{"compound": "LaNi2Al3", "space_group": "Cmcm, no. 63", "method": "r²SCAN", "heat of formation [eV/atom]": -0.65}
{"compound": "Tl2MgHfSe4", "space_group": "C2/c, no. 15", "method": "r²SCAN+rVV10", "net spin moment [μB/atom]": 0.00}
{"compound": "K4MgZnO4", "space_group": "Pban, no. 50", "method": "r²SCAN", "theoretical bandgap [eV]": 3.07}
{"compound": "potassium tetrathiovanadate", "space_group": "I-43m, no. 217", "system": "gap: G0W0", "method": "the Bethe-Salpeter equation (on r²SCAN's bands)", "lowest singlet exciton binding energy from the Bethe–Salpeter equation [eV]": 1.067, "energy spacing from the lowest singlet (S_1) to the first bright excitonic state [meV]": 186, "total oscillator strength per unit volume of the lowest-energy bright exciton [per nm³]": 0.88, "oscillator strength f of the lowest-energy bright exciton, maximized over light polarization [per nm³]": 0.9, "ΔE_ST [meV]": 230.4}
{"compound": "PbPd4Te3", "space_group": "Imm2, no. 44", "method": "r²SCAN", "heat of formation [eV/atom]": -0.38}
{"compound": "KBa2WO5(OH)", "space_group": "P1", "method": "r²SCAN", "D_calc [g/cm3]": 5.79, "atomization energy per atom [eV/atom]": 5.44}
{"compound": "Ti2Se2S", "space_group": "R-3m, no. 166", "method": "r²SCAN", "heat of formation [eV/atom]": -1.39}
{"compound": "CaCdPb", "space_group": "P-62m", "method": "PET-OMAD", "(∂P/∂T)_V at room temperature (MLIP) [MPa/K]": 2.01}
{"compound": "Hg2TaOF5", "space_group": "P1", "method": "r²SCAN+rVV10", "cell volume per atom [Å³/atom]": 16.6}
{"compound": "TlCrGeS4", "space_group": "P2/m, no. 10", "method": "r²SCAN", "D_calc [g/cm3]": 4.69, "E_hull (compound itself excluded from the hull) [meV/atom]": 50, "atomization energy per atom [eV/atom]": 3.68}
{"compound": "PbPd(CN)4", "space_group": "P2/c, no. 13", "method": "r²SCAN+rVV10", "heat of formation [eV/atom]": 0.32}
{"compound": "Li2SrCu2As2", "space_group": "R-3m, no. 166", "method": "r²SCAN", "net spin moment [μB/atom]": 0.00}
{"compound": "TaTc", "space_group": "Pm-3m, no. 221", "method": "r²SCAN", "root-mean-square Fermi speed ⟨v_F²⟩^(1/2) [10⁵ m/s]": 9.20}
{"compound": "PbReO4Cl", "space_group": "Pmn21, no. 31", "observed": "volume 17.10 Å³/atom (173 K, diffraction)", "method": "r²SCAN+rVV10", "cell volume per atom [Å³/atom]": 16.6}
{"compound": "Cu4SBr2", "space_group": "P21, no. 4", "method": "r²SCAN+D4", "D_calc [g/cm3]": 5.57, "E_hull (compound itself excluded from the hull) [meV/atom]": 57}
{"compound": "hydrophilite (calcium chloride)", "observed": "volume 28.09 Å³/atom (diffraction)", "method": "HSE", "cell volume per atom [Å³/atom]": 28.8}